Computed values

Compound	Symmetry	Case	Functional	Remark	Result	expt.
Cu2FeAl	Fm-3m, cubic	-	AM05	not the ground state	total magnetic moment per atom 0.64 μ_B/atom	-
alpha-KrF2	-	under an applied pressure of 4 GPa	HSE06+BSE	-	exciton binding energy (lowest direct state) 3.943 eV; energy of the first bright exciton 2.504 eV	-
Rb2AuCuTe2	C2/m, monoclinic	-	B3LYP	-	computed bandgap energy 2.77 eV	-
Rh4NiAl5	P4/mmm	on the lattice of Co4NiAl5	r2SCAN	-	⟨dNN⟩ 2.441 Å; average Rh-site bond length (8 nearest neighbors) 2.471 Å	-
MgCd5S3Te3	P3m1, trigonal	constrained to the MgHg5S3Te3 lattice	r2SCAN	-	single-crystal elastic constant C33 77.11 GPa; single-crystal elastic constant C44 12.79 GPa; Hill-averaged Poisson ratio 0.345; longitudinal sound velocity vl (polycrystalline) 3.638 km s⁻¹; aggregate shear-wave velocity VS 1.771 km s⁻¹; θD^el 189.9 K	-
C6H16O4P2	P-1, triclinic	under an applied pressure of 2 GPa	optPBE-vdW	doubtful	directionally averaged hole effective mass (harmonic mean) 1.390 m_0	-
AgBiS	P1	at 4 GPa	r2SCANh	-	V/N 23.9 Å^3/atom	-
MgH12TeO9	R3, rhombohedral	-	LDA	-	computed direct band gap 4.325 eV	-
ScTi2As	Cmcm, orthorhombic	constrained to the ScZr2As lattice	MACE-MPA-0 (machine-learned potential)	-	bulk modulus B0 38 GPa	-
ordered GeS0.2Te0.8	C2/m, monoclinic	-	r2SCAN	-	V/N 25.1 Å^3/atom	-
Cd2SnS3	Immm, orthorhombic	-	LAK	-	computed bandgap energy 0.00 eV	-
IrNi2Cu2Al5	P4mm	-	LDA	-	computed bandgap energy 0.00 eV	-
Ca3Ga	P4/mmm, tetragonal	-	PET-OMat-S (machine-learned potential)	without LO-TO splitting	highest phonon wavenumber at q = 0 (without LO–TO splitting) 159 cm⁻¹	-
SiC	P-4m2, tetragonal	under biaxial strain of -1% in the (001) plane	LDA	-	V/N 10.3 Å^3/atom	unstrained SiC (R3m): volume 10.35 Å³/atom (diffraction)
Nb4W3Mo2	P-3m1, trigonal	-	MACE-MPA-0 (machine-learned potential)	-	single-crystal elastic constant C44 125.9 GPa; Hill-averaged Poisson ratio 0.351; longitudinal sound velocity vl (polycrystalline) 5.710 km s⁻¹; aggregate shear-wave velocity VS 2.732 km s⁻¹; θD^el 356.7 K	-
Rh7Ag	Fm-3m, cubic	-	GFN1-xTB (tight binding)	-	longitudinal sound velocity vl (polycrystalline) 4.586 km s⁻¹; aggregate shear-wave velocity VS 2.020 km s⁻¹; θD^el 276.5 K	-